Computed values

- monoclinic Hf$_{3}$N$_{4}$ (hafnium nitride) (space group C2/m), under biaxial strain of -2.25% in the (001) plane: r2SCAN lattice parameter a 10.34 Å, lattice parameter b 3.129 Å, c-axis lattice parameter 5.700 Å, ρ$_{calc}$ 11.04 g/cm³, mean nearest-neighbour distance 2.137 Å, minimum first-shell distance around N 2.104 Å [measured: unstrained Hf3N4 (cubic (c-Hf3N4), I-43d): density 13.06 g/cm³]
- rhombohedral CsScTe$_{2}$ (cesium scandium telluride) (space group R3m): M05 calculated direct gap E$_{g}$,dir 2.857 eV
- rhombohedral MgIn$_{2}$HfO$_{6}$ (magnesium indium hafnium oxide) (space group R3), under uniaxial strain of -3% in the [11-20] direction: r2SCAN strain-induced change in total energy 6.939 meV per atom, longitudinal stress in uniaxial tension (+) or compression (−) -5.956 GPa
- trigonal PbCdS$_{2}$ (lead cadmium sulfide) (space group P3m1), cell parameters taken from PbCdSe$_{2}$: GLLB-SC calculated E$_{gap}$ 2.51 eV
- trigonal HfO$_{2}$ (hafnium oxide) (space group P-3m1): r²SCAN+D3(BJ) softest optical mode frequency at q = 0 (negative if unstable) 280.9 cm⁻¹
- tetragonal Pt-Ti-Cu-Al compound PtTiCuAl (space group P4$_{2}$/mmc): optPBE-vdW enthalpy of formation -0.53 eV per atom
- orthorhombic Ge1 O4 Zr1 (space group Cmmm): PBEsol atomic volume 11.1 A^3/atom [measured: Ge1 O4 Zr1 (I41/a): volume 10.41 Å³/atom (diffraction)]
- Mg3HfPd4 (space group P4/mmm): PBEsol near-Fermi-level density of states (DOS, window half-width ≈ 0.2 eV) 0.462 states/eV per atom, C11 84.47 GPa, C12 79.44 GPa, C13 108.0 GPa, C33 119.5 GPa, C44 57.19 GPa
- NbIrCoAl (space group F-43m): PBEsol incompressibility 228 GPa
- alpha-AgGaO$_{2}$ (space group R-3m), under uniaxial strain of +2% in the [11-20] direction: LDA strain-induced change in total energy 2.962 meV per atom, longitudinal stress in uniaxial tension (+) or compression (−) 4.141 GPa
- trigonal Sc$_{2}$C (scandium carbide) (space group P-3m1), (0001)-plane biaxial strain: +1%, cell clamped out of plane: HSE06 (remark: without LO-TO splitting) maximum zone-center phonon frequency (no LO-TO splitting) 455 cm⁻¹
- Zr4PdAg (space group Cmmm): r²SCAN+SOC enthalpy of formation -0.30 eV per atom
- rhombohedral ZnIrF$_{6}$ (zinc iridium fluoride) (space group R-3): HSE06 atomic volume 13.2 A^3/atom
- NiAs-type ScTe, under biaxial strain of +1% in the (11-20) plane: HSE06 near-Fermi-level density of states (DOS, window half-width ≈ 0.2 eV) 0.527 states/eV per atom, mean Fermi velocity ⟨v$_{F}$⟩ 4.678 10⁵ m/s, strain-induced change in total energy 2.061 meV per atom, average in-plane stress (σ$_{xx}$ + σ$_{yy}$)/2 (tensile > 0) 1.221 GPa
- trigonal Al1 B1 P1 Sb1 (space group P3m1), under biaxial strain of +2% in the (0001) plane: PBEsol strain-induced change in total energy 10.10 meV per atom, average in-plane stress (σ$_{xx}$ + σ$_{yy}$)/2 (tensile > 0) 4.071 GPa
- tetragonal Ti-Cu-Pd compound Ti$_{2}$CuPd$_{5}$ (space group I4/mmm), (001)-plane biaxial strain: -3.6%, cell clamped out of plane: r2SCAN calculated E$_{gap}$ 0.00 eV
- anatase-type TaNO, (001)-plane biaxial strain: -4.5%, cell clamped out of plane: LC-ωPBE calculated E$_{gap}$ 8.02 eV [measured: unstrained TaNO (P21/c): band gap 2.5 eV]
- Mn2GeS4 (space group I-42m): SevenNet-l3i5 (machine-learned potential) (remark: doubtful: it relaxed to a cell whose proportions differ from the given one's by over 8%) enthalpy of formation -0.49 eV per atom
- Sc3WO (space group Pm-3m), on the lattice of Sc3NbO: N12-SX near-Fermi-level density of states (DOS, window half-width ≈ 0.2 eV) 0.568 states/eV per atom
- cubic Zr-Co-Pt-Zn compound ZrCoPtZn (space group F-43m), cell parameters taken from ZrCoNiZn: rSCAN net magnetic moment μ 0.25 μ_B/atom
- trigonal ordered W$_{0.25}$Mo$_{0.75}$S$_{0.25}$Se$_{1.75}$ (space group P3m1), pressure: 3 GPa: r²SCAN+D3(BJ) (remark: without LO-TO splitting) maximum zone-center phonon frequency (no LO-TO splitting) 446 cm⁻¹
- tetragonal Sr$_{2}$BiCl$_{2}$ (strontium bismuth chloride) (space group I4/mmm): PBEsol atomic volume 31.2 A^3/atom
- tetragonal F1 H2 Rb1 Sr1 (space group P4/mmm), cell parameters taken from RbCaH$_{2}$F: HSE06 (remark: without LO-TO splitting) maximum zone-center phonon frequency (no LO-TO splitting) 1388 cm⁻¹
- hexagonal Ni$_{2}$Ge (nickel germanide) (space group P6$_{3}$/mmc), under biaxial strain of -1% in the (11-20) plane: HSE06 atomic volume 11.4 A^3/atom
- PtO2F2 (space group P-1): GW (G0W0 from r²SCAN) calculated E$_{gap}$ 2.85 eV
- SrVNO2 (space group Ima2): HSE06 calculated direct gap E$_{g}$,dir 2.989 eV
- monoclinic Bi1 Sb3 Te6 (space group Cm): rVV10 atomic volume 35.4 A^3/atom
- hexagonal Ba-Cu-Zn-Ga compound Ba$_{2}$CuZnGa$_{2}$ (space group P-6m2): rSCAN (remark: doubtful: it includes the strain energy of another functional's geometry) enthalpy of formation -0.28 eV per atom
- K2PtTe2 (space group Cmc21): r²SCAN+D3(BJ)-ATM (remark: without LO-TO splitting) maximum zone-center phonon frequency (no LO-TO splitting) 182 cm⁻¹
- rhombohedral Mg$_{3}$Al$_{2}$O$_{6}$ (magnesium aluminum oxide) (space group R3m): r2SCAN atomic volume 10.4 A^3/atom
- hexagonal ZnTe (zinc telluride) (space group P6$_{4}$22), under uniaxial strain of -0.8% in the [1-100] direction: EV93 calculated E$_{gap}$ 0.94 eV [measured: unstrained ZnTe (F-43m): band gap 2.26 eV]
- GaAlAs2 (space group Cm): GFN1-xTB (tight binding) atomic volume 22.8 A^3/atom